DFT results

Q: What does DD-r2SCANH give for Ag4TeO4S [No. 198]?
A: The calculated widest gap in the density of states around EF is 2.243 eV and the calculated occupied-unoccupied gap is 2.243 eV.

In the lab, CoBr2 (P-3m1) shows a band gap of 3.0 eV (film, 1 layer, scanning tunnelling spectroscopy).
Q: What does LDA give for a 2D sheet of CoBr2 [No. 164] (2 layers)?
A: The calculated VBM–CBM gap is 0.0 eV.

Q: What does r²SCAN give for Hg(Cu) in Cu2ZnSiSe3Te [No. 8] (1 in 8)?
A: The length of lattice vector a is 8.074 Å, the cell parameter along the b axis is 8.099 Å, the c is 6.934 Å, the average bond length at the dopant site (4 nearest neighbors) is 2.681 Å and the relative change in mean atomic volume is 3.230 %.

Q: What does HSE06 give for the (10-10) face of TiNb2Ru3 [No. 164] (11.4 Å film)?
A: The work function φ is 3.8 eV.

Task: estimate the r²SCAN result for the (0001) face of AcAt3 [No. 176] (7.4 Å film).
Answer: E_surf 0.3 J/m^2

Q: What does HSE06 give for ordered Cd0.6Zn0.4Te0.8Se0.2 [No. 8]?
A: The crystal density is 5.606 g cm⁻³, the average nearest-neighbor distance ⟨dNN⟩ is 2.670 Å, the length of lattice vector a is 14.73 Å, the cell parameter along the b axis is 4.449 Å, the c is 10.97 Å and the ∠(a, c) of the conventional cell is 119.4 degrees.

Task: estimate the PBEsol result for Pt(Zn) (6-fold site) in ordered inverse spinel Zn2TiO4 (1 in 8).
Answer: substitution energy E_sub 3.8 eV

Q: What does HISS give for the (101) surface of ScCuOS [P4/nmm] (16.5 Å film)?
A: The electron affinity is 2.7 eV.

Task: estimate the r²SCAN result for ordered LiTiPtAl0.5Ga0.5 [No. 99].
Answer: crystal density 8.228 g cm⁻³, average nearest-neighbor distance ⟨dNN⟩ 2.625 Å, average nearest-neighbor distance around Ga (CN = 10) 2.737 Å and average nearest-neighbor distance around Al (CN = 10) 2.732 Å

Q: What does r²SCAN give for ordered Mo0.5W1.5Ru5Cu [No. 44]?
A: The crystal density is 13.43 g cm⁻³, the average nearest-neighbor distance ⟨dNN⟩ is 2.653 Å, the length of lattice vector a is 5.467 Å, the cell parameter along the b axis is 8.636 Å, the c is 9.351 Å and the average nearest-neighbor distance around W (CN = 12) is 2.699 Å.

Task: estimate the HSE06 result for the (100) face of ordered Mg0.5Hg0.5S [No. 33] (7.1 Å film).
Answer: calculated Eg (direct) 2.828 eV

Task: estimate the optB88-vdW result for CsTlK2S2 [No. 31].
Answer: formation energy from the elements -1.2 eV/atom

Q: What does PBEsol give for the (100) face of TaAsO5 [No. 85] (6.6 Å film)?
A: The electron affinity is 5.4 eV.

Q: What does PBEsol give for Al(Ge) in K2Cu2GeS4 [No. 13] (1 in 4)?
A: The substitution energy E_sub is -1.4 eV.

Q: What does LDA give for Pb(In) (next to 4 Ga and 8 In) in In6GaBi [No. 123] (1 in 24)?
A: The density of states within about 0.4 eV of the Fermi energy is 0.481 states/eV per atom.

Q: What does PBEsol give for the (010) surface of BaSnO3 [C2/c] (10.4 Å film)?
A: The E_surf is 0.9 J/m^2.

Task: estimate the r²SCAN result for the (001) face of RaPo [No. 225] (14.6 Å film).
Answer: electron affinity 2.2 eV

Q: What does PBEsol give for the (100) face of Y2Sc2AlN5 [No. 12] (9.4 Å film)?
A: The work function φ is 3.0 eV.

Task: estimate the BLYP result for Cl(S) (site 2 of 6) in Mg3Cd4S6Se [No. 8] (1 in 12) (remark: doubtful: it includes the strain energy of another functional's geometry).
Answer: substitution energy E_sub 0.6 eV

Task: estimate the HISS result for the (10-10) face of ZrAuIn [No. 189] (18.7 Å film).
Answer: density of states within about 0.2 eV of the Fermi energy 0.412 states/eV per atom

Task: estimate the PBEsol result for SrMnTeO6 [P312].
Answer: Debye temperature ΘD from the average sound velocity 442.7 K

Q: What does HSE06 give for a (111) film of Pd6Zn2B (about 9 Å thick (on the ordered crystal's own axes), with Ni for the outermost Pd)?
A: The work function φ is 4.6 eV.

Task: estimate the optB88-vdW result for the (110) face of Sc5Sb4S [No. 139] (11.4 Å film).
Answer: density of states within about 0.2 eV of the Fermi energy 0.280 states/eV per atom

Q: What does HSE12 give for Au(Ni) in NiAs-type NiPo (1 in 16)?
A: The density of states within about 0.4 eV of the Fermi energy is 0.393 states/eV per atom.